Computed values

According to AM05, NbN in Fm-3m has a density of states within about 0.2 eV of the Fermi level of 0.464 states/eV per atom, a mean Fermi velocity of 8.405 10⁵ m/s, a shear modulus (Hill average) of 137.1 GPa, a Young's modulus (Hill average) of 362.0 GPa, an elastic constant C11 of 721.7 GPa and an elastic constant C12 of 141.9 GPa. As measured, NbN (Fm-3m) has a shear modulus of 165 GPa (Voigt average of elastic constants measured by neutron scattering), a Young's modulus of 400 GPa (sound velocity), a C11 of 608 GPa (295 K, neutron scattering) and a C12 of 134 GPa (295 K, neutron scattering).

At the GGA-PBE level, In2AlP3 in P3m1 shows a computed band gap of 1.15 eV.

At the RPBE level, LaAgZn in P-6m2, no. 187 (+2% strain along [11-20], no Poisson relaxation) shows a density of states within about 0.2 eV of the Fermi level of 0.800 states/eV per atom, an energy relative to the unstrained cell of 2.368 meV/atom and a uniaxial stress, positive in tension of 1.697 GPa.

At the MACE-MPA-0 (machine-learned potential) level, Ag6AlSb in Pmm2 shows a bulk modulus of 74 GPa.

At the GGA-PBE level, RbZn2AsSe in I-4m2, no. 119 shows an energy of formation of -0.45 eV per atom.

At the GGA-PBEsol level, AlSb in F-43m shows a density of 4.236 g/cm³, a mean distance to the nearest neighbour of 2.665 Å, a lattice constant a of 6.156 Å and a mean distance from the Sb site to its 4 nearest neighbours of 2.665 Å. Experimentally, it has a density of 4.26 g/cm³ (300 K) and a = 6.1 Å (zinc blende).

According to GGA-PBE, Na2TaNbO6 in R3 (-1.5% biaxial strain in the (0001) plane) has a strain normal to the (0001) plane of 1.068 %.

At the GLLB-SC level, yttrium oxide in R-3c, no. 167 (-0.75% isotropic strain within the (0001) plane) shows a mean electron mass of 0.49 electron masses.

According to HSEsol, Zr4S7Se in R3m, no. 160 has a computed band gap of 1.04 eV.

According to GGA-PBE, NbCrB7C in Pm, no. 6 (remark: doubtful: it includes the strain energy of another functional's geometry) has an energy of formation of -0.09 eV per atom.

At the SevenNet-l3i5 (machine-learned potential) level, CsBiSeTe in Pmm2, no. 25 shows an energy of formation of -0.59 eV per atom.

According to GGA-PBEsol, RhCu3Al8 in C2 has a density of 4.799 g/cm³, a mean distance to the nearest neighbour of 2.494 Å, a lattice constant a of 7.662 Å, a lattice constant b of 6.010 Å, a lattice constant c of 7.840 Å and a β of the conventional cell of 102.5 °.

According to GGA-PBE, MoCo2Ni in Pmm2, no. 25 has a density of states within about 0.2 eV of the Fermi level of 1.184 states/eV per atom, a mean Fermi velocity of 2.432 10⁵ m/s and a spin polarisation near the Fermi level of -20.95 %.

At the LDA (VWN) level, Zr2TiSnS8 in P2/m (+1.5% uniaxial strain along [100]) shows a density of states within about 0.4 eV of the Fermi level of 0.156 states/eV per atom.

At the SevenNet-0 (machine-learned potential) level, GaAlBi2 in P-4m2, no. 115 (remark: without LO-TO splitting) shows a top optical phonon of 258 cm⁻¹.

At the MEAM (force field) level, L10 CoNi (at 5 GPa) shows a lowest optical phonon at the zone centre (negative if imaginary) of 239.9 cm⁻¹.

At the LDA (VWN) level, RuSe2 in P42/mnm shows a density of states within about 0.2 eV of the Fermi level of 0.458 states/eV per atom.

At the GW (G₀W₀@PBE) level, aluminum nitride shows a computed smallest direct gap of 5.763 eV. Experimentally, it has a band gap of 6.2 eV (wurtzite, 298 K).

According to SCAN, InAuSb2 in P3m1, no. 156 (using the InGaSb2 cell parameters) has a density of states within about 0.2 eV of the Fermi level of 0.792 states/eV per atom.

At the GGA-PBE level, rubidium fluoride in F-43m, no. 216 (remark: without LO-TO splitting) shows a top optical phonon of 171 cm⁻¹. Experimentally, RbF (Fm-3m) has a highest zone-centre phonon of 156 cm⁻¹ (far-infrared reflection).

According to PET-MAD-S 1.6 (machine-learned potential), La2Cl3Br3 in P-6, no. 174 has a shear modulus (Hill average) of 17.47 GPa, a Young's modulus (Hill average) of 44.61 GPa, an elastic constant C11 of 46.12 GPa, an elastic constant C12 of 18.56 GPa, an elastic constant C13 of 28.61 GPa and an elastic constant C33 of 67.76 GPa.

According to MACE-MPA-0 (machine-learned potential), CrCuSeTe in P3m1, no. 156 (-0.8% axial strain in the [0001] direction) has an energy relative to the unstrained cell of 0.199 meV/atom and a uniaxial stress, positive in tension of -0.385 GPa.

At the r²SCAN level, Ni3Ag3Bi2 in Pm, no. 6 (remark: doubtful: it includes the strain energy of another functional's geometry) shows an energy of formation of 0.23 eV per atom.

According to GGA-PBE, bcc gold has a volume of 18.3 Å³ per atom. As measured, Au (Fm-3m) has a volume of 16.88 Å³/atom (293 K, diffraction).

At the PBE+D3(BJ) level, AlB7N8 in Cmm2, no. 35 shows a volume of 9.4 Å³ per atom.

According to r²SCAN+rVV10, Si7C6Ge in R3m, no. 160 (at 4 GPa) has a change in volume of -3.827 %.

According to PW91, rock-salt SnSb in Fm-3m has a volume of 29.7 Å³ per atom. When SnSb (Fm-3m) is measured, the volume is 28.79 Å³/atom (diffraction).

At the GGA-PBE level, CrFe2CoNi8 in P4/mmm, no. 123 shows a density of 8.656 g/cm³, a mean distance to the nearest neighbour of 2.487 Å, a lattice constant a of 3.517 Å, a lattice constant c of 10.74 Å and a mean distance from the Cr site to its 12 nearest neighbours of 2.495 Å.

At the GGA-PBE level, Ni3Ag3Sn2 in Pm shows a volume of 16.1 Å³ per atom.

According to SCAN, AgSe in C2/c, no. 15 (remark: doubtful: it includes the strain energy of another functional's geometry) has an energy relative to the C2/c structure of -19.38 meV/atom.

According to r²SCAN, TaNb2N3 in Cm (-0.8% biaxial strain in the (001) plane) has a volume of 10.7 Å³ per atom.

At the r²SCAN level, strontium copper tungstate in Fm-3m, no. 225 shows a volume of 12.5 Å³ per atom. In the lab, Sr2CuWO6 (I4/m) shows a volume of 12.32 Å³/atom (diffraction).